According to LDA, Sr₃GeS (P3m1, #156) has a calculated band-gap energy of 0.18 eV.

At the PBEsol level, SnGe4SSe4 (C2/m) (+1.5% biaxial strain in the (001) plane) shows a calculated band-gap energy of 0.00 eV.

According to r2SCAN0, Sb4Al2P3As3 (P3m1) (at 2 GPa) has a calculated band-gap energy of 0.00 eV.

At the PBEsol level, CuZnCr₄O₈ (I4̄m2, #119) shows a calculated band-gap energy of 0.00 eV.

At the r2SCAN level, Ti3Ru2Al3 (Pmm2) (+1.6% uniaxial strain along [100]) shows a calculated band-gap energy of 0.00 eV.

At the HSE06@PBE level, sodium peroxide (NaO) (Immm, #71) (-1.2% biaxial strain in the (010) plane) shows a calculated band-gap energy of 3.83 eV.

According to GW (G₀W₀@PBE), rutile TiO2 (P42/mnm) (-0.75% biaxial strain in the (001) plane) has a calculated band-gap energy of 3.18 eV. Experiment gives unstrained TiO2 (rutile, P42/mnm) a band gap of 3.0 eV (direct).

According to GW (G₀W₀@LDA), zinc-blende copper(I) bromide (+3% biaxial strain in the (001) plane) has a calculated band-gap energy of 1.33 eV. When unstrained CuBr (F-43m) is measured, the band gap is 2.94 eV (298 K).

According to HSE06@PBE, LuYAl₂O₆ (R32, #155) has a calculated band-gap energy of 7.26 eV.

At the LDA level, γ-indium monoselenide (R3m, #160) (+0.8% uniaxial strain along [11-20]) (remark: doubtful: the gap is so narrow that the bands may be crossed or inverted) shows a calculated band-gap energy of 0.08 eV. As measured, unstrained InSe (γ, R3m) has a band gap of 1.25 eV (single crystal, 298 K, PL peak energy, exfoliated multilayer flake about 20 nm thick, photoluminescence).

At the r2SCAN level, NaLiFe₂F₆ (Amm2, #38) (no spin) shows a calculated band-gap energy of 1.78 eV.

At the PBE+D3(BJ) level, a sheet of calcium iodide (CaI₂) shows a calculated band-gap energy of 3.96 eV.

At the HSE06@PBE level, Br2Cl3F3 (Cm) (+1.5% biaxial strain in the (001) plane) shows a calculated band-gap energy of 3.08 eV.

According to PBEsol, Ti₂HfCN₂ (C2/m, #12) has a calculated band-gap energy of 0.00 eV.

At the WC level, HgCdSeTe (I4̄m2, #119) shows a calculated band-gap energy of 0.00 eV.

According to mBJ, rosiaite-type lead metaantimonate (+1% biaxial strain in the (11-20) plane) has a calculated band-gap energy of 3.19 eV. Measurements on unstrained PbSb2O6 (P-31m) find a band gap of 3.54 eV (powder, UV-vis diffuse reflectance).